First-principles data

At the BLYP level, the (1 1 0) surface plane of antifluorite lithium sulphide (8.1 Å film) shows an ionisation energy of 5.2 eV.

At the PET-OMAD-S (machine-learned potential) level, C6 Nb2 Ta1 V3 (P-6, hexagonal) shows a bulk modulus B of 256 GPa.

At the PBEsol level, scandium aluminate (R3c, rhombohedral) shows a unit-cell edge length a of 5.066 Å and a c lattice constant of 13.16 Å.

According to PBEsol, the (0 0 1) surface plane of rutile germanium oxide (5.8 Å film) has a calculated bandgap energy of 2.2 eV. In experiments on bulk GeO2 (rutile, P42/mnm), the band gap is 4.68 eV (10 K, optical absorption).

At the LDA level, Al1 Ga1 In1 P3 (P3m1, trigonal) shows a mh* (harmonic average over directions) of 0.207 m₀.

According to HSE06@PBE, Cd1 Hg1 S4 Zn2 (P3m1, trigonal) has a calculated largest energy gap near the Fermi level of 1.730 eV and a calculated electronic gap between occupied and empty levels of 1.730 eV.

At the optB88-vdW level, the (1 1 0) surface plane of Ge1 Mo1 Si1 (I4mm, tetragonal) (7.0 Å film) (remark: doubtful: it includes the strain energy of another functional's geometry) shows a specific surface energy of 1.9 J m-2.

At the PBE level, a neutral Sn vacancy (site 3 of 3) in HfSn3O8 (Pmmm) (24-atom cell) shows an average displacement of first-nearest-neighbor atoms away from the defect site of 0.126 Å and a largest atomic shift in the host crystal of 0.155 Å.

According to LDA, the (11-20) surface plane of rubidium hexafluoroarsenate (R-3, rhombohedral) (3.8 Å film) (remark: doubtful: it includes the strain energy of another functional's geometry) has a specific surface energy of 0.3 J m-2.

At the PBE level, the (1 1 0) surface plane of Cu1 Ni2 Zn1 (Fm-3m, cubic) (4.0 Å film) shows an E_vac − EF of 4.7 eV.

At the PBE+D3(BJ) level, a nanosheet of Sc2 Se1 Te2 (R3m, rhombohedral) (3 layers) shows a cleaving energy of 0.4 J m-2.

At the vdW-DF level, H2FeO2 (P-3m1) shows a magnetic moment per atom of 0.8 μB/atom.

According to PBEsol, the (11-20) surface plane of Al1 N2 Y1 (R-3m, rhombohedral) (9.6 Å film) has a CBM depth below vacuum of 2.0 eV.

According to PBE, a neutral Sb vacancy (next to 3 Ga and 1 In) in InGa2Sb3 (P3m1) (24-atom cell) has an average displacement of first-nearest-neighbor atoms away from the defect site of -0.253 Å and a largest atomic shift in the host crystal of 1.174 Å.

According to PET-MAD-S 1.6 (machine-learned potential), the (11-20) surface plane of Ag1 Au2 (P-3m1, trigonal) (5.8 Å film) has a specific surface energy of 1.1 J m-2.

According to LDA, a nanosheet of Ag2 Cl6 Re1 (R-3, rhombohedral) (2 layers) has an ionisation energy of 6.3 eV.

At the TPSS level, the (11-20) surface of Cd2MgS3 (P3m1) (6.1 Å film) (remark: doubtful: it includes the strain energy of another functional's geometry) shows a specific surface energy of 0.4 J m-2.

According to MS2, the (11-20) surface plane of ordered In₀.₅Al₀.₅Sb (R3m, rhombohedral) (4.5 Å film) has an ionisation energy of 5.1 eV.

According to PBEsol, a nanosheet of Hf1 Se4 Sn1 has an E_vac − EF of 5.8 eV.

At the BLYP level, ordered Hf₀.₅Zr₀.₅O₂ (I4₁/a, tetragonal) shows an atomic volume of 12 Å³/atom.

According to PBE+D3, a nanosheet of alpha-stannous oxide (3 layers) has a cleaving energy of 0.4 J m-2.

According to PBE, the (1 1 0) surface plane of B1 hafnium monocarbide (6.5 Å film) has an E_vac − EF of 3.3 eV. In the lab, HfC (Fm-3m) shows a work function of 3.4 eV.

At the PET-OMAD-S (machine-learned potential) level, Au8 Ge1 K2 Sn3 (Fmm2, orthorhombic) shows an enthalpy of formation of -0.2 eV/atom.

According to HSEsol, Br1 Cu1 Hg1 S1 (Pmma, orthorhombic) has a calculated largest energy gap near the Fermi level of 1.544 eV and a calculated electronic gap between occupied and empty levels of 1.544 eV.